At the PBEsol+D3(BJ) level, the (11-20) surface plane of zinc sulphide (ZnS) (R3m) (7.7 Å slab) shows an IP of 6.09 eV. Measurements on ZnS (phase not stated) find an ionisation energy of 7.5 eV (photothreshold).

At the GGA-PBE level, SiO2 (Cc) shows an enthalpy of formation of -2.81 eV per atom. Measurements on it find a formation enthalpy of -907.4 kJ/mol (298.15 K, assessed thermochemical data).

According to GGA-PBEsol, a neutral boron interstitial (B_i) in D019 Co3W (24-atom simulation cell) has a maximum host-atom displacement Δr_max of 0.126 angstrom.

At the GGA-PBE level, Co3FeNi3Pd (P4mm) shows a magnetic moment of 1.30 Bohr magnetons per atom.

According to rev-vdW-DF2, a sheet of α-GeSe (Pnma) (2 layers) has an electron affinity of 3.72 eV. Experiment gives GeSe (Pnma) an electron affinity of 4.27 eV (ionisation energy less the band gap).

At the PET-MAD-S 1.6 (machine-learned potential) level, Mo4Nb3 (C2/m) shows a cell volume per atom of 16.7 Å3/atom.

At the r²SCAN level, a neutral ruthenium-site vacancy (VRu) in AgAlRhRu (F-43m) (32-atom simulation cell) shows a density of states within about 0.4 eV of the Fermi energy of 0.950 states/eV per atom.

According to PBE+D3(BJ), the (001) surface plane of barium monosilicide (BaSi) (Cmcm) (4.1 Å slab) has a density of states within about 0.2 eV of the Fermi energy of 1.133 states/eV per atom.

At the GGA-PBEsol level, the (10-10) surface plane of AlCu (R-3m) (5.6 Å slab) shows a density of states within about 0.2 eV of the Fermi energy of 0.341 states/eV per atom.

According to GGA-PBE, the (101) surface plane of InLa2Ni2 (P4/mbm) (3.5 Å slab) has a density of states within about 0.2 eV of the Fermi energy of 0.928 states/eV per atom.

At the GGA-PBEsol level, CdSnAs2 (R-3m) shows a density of states within about 0.2 eV of the Fermi energy of 0.545 states/eV per atom and a mean carrier speed at the Fermi energy of 8.030 10⁵ m/s.

At the GGA-PBEsol level, a 2D sheet of Ge4H (fluorine replacing the outermost hydrogen) shows an IP of 7.02 eV.

According to HSE06@PBE, the (110) surface plane of zinc-blende aluminum nitride (7.8 Å slab) has an electron affinity of 2.75 eV. In experiments on AlN (P63mc), the electron affinity is 1.9 eV.

At the r²SCAN level, the (100) surface plane of Ga2InP3 (Imm2) (7.9 Å slab) shows an electron affinity of 4.02 eV.

At the MACE-MPA-0 (machine-learned potential) level, a gold-on-mercury substitution (AuHg) in CsCl-type HgLi (Pm-3m) (1 out of 16) shows a ΔE_sub of -0.31 eV.

According to PET-MAD-S 1.6 (machine-learned potential), a neutral W vacancy (site 3 of 3) in W3MoN4 (Cm) (24-atom cell, from the pure elements) has a ΔEf of -2.47 eV.